With r²SCAN, we obtain for Al a bulk modulus B0 of 93 GPa. In experiments on it, the bulk modulus is 76 GPa (fcc, 298 K, from elastic constants). Calculations on beta-Li₃Sb (uniaxially strained by +1.6% along [110]) with GGA-PBEsol yield a bulk modulus B0 of 33 GPa. With SevenNet-0 (machine-learned potential), we obtain for Ti₂MoHfN₄ [P4mm, tetragonal] a bulk modulus B0 of 264 GPa. Calculations on MoTaN [P3m1, trigonal] with r²SCAN yield a bulk modulus B0 of 285 GPa. Calculations on InN (under biaxial strain of -2.4% in the (0001) plane) with GGA-PBEsol yield a bulk modulus B0 of 154 GPa. Experimentally, unstrained InN (P63mc) has a bulk modulus of 125.5 GPa (powder, x-ray diffraction in a diamond-anvil cell). Calculations on TaTiCN [P4/mmm, tetragonal] with GGA-PBEsol yield a bulk modulus B0 of 321 GPa. Calculations on SrK₂C₂O₆ [R3̄m, rhombohedral] with MACE-MPA-0 (machine-learned potential) yield a bulk modulus B0 of 40 GPa. Calculations on GaAlBa₂Si₂H₂ [Cm, monoclinic] with GGA-PBEsol yield a bulk modulus B0 of 53 GPa. Calculations on omeiite (OsAs₂) with PET-OMAD-S (machine-learned potential) yield a bulk modulus B0 of 161 GPa. Calculations on cristobalite-type BPO₄ (under biaxial strain of +1% in the (001) plane) with GGA-PBEsol yield a bulk modulus B0 of 55 GPa. In experiments on BPO4 (I-4), the bulk modulus is 56 GPa (powder, high-pressure X-ray diffraction). Calculations on Ga₃AlP₄ [P4̄3m, cubic] with GGA-PBEsol yield a bulk modulus B0 of 85 GPa. Calculations on hexagonal close-packed Os (under 3 GPa) with GGA-PBEsol yield a bulk modulus B0 of 449 GPa. In experiments on Os (hcp, P63/mmc) at ambient pressure, the bulk modulus is 400 GPa (approximate value). With GGA-PBEsol, we obtain for fluorite-type NbH2 [Fm-3m] a bulk modulus B0 of 193 GPa. With PET-OMAD-S (machine-learned potential), we obtain for L21 AlPd₂Hf a bulk modulus B0 of 158 GPa. Calculations on antifluorite Na₂S (under biaxial strain of +2% in the (001) plane) with GGA-PBEsol yield a bulk modulus B0 of 26 GPa. When unstrained Na2S (antifluorite, Fm-3m) is measured, the bulk modulus is 49.4 GPa. Calculations on Zn₂STe [P4̄m2, tetragonal] with GGA-PBEsol yield a bulk modulus B0 of 62 GPa.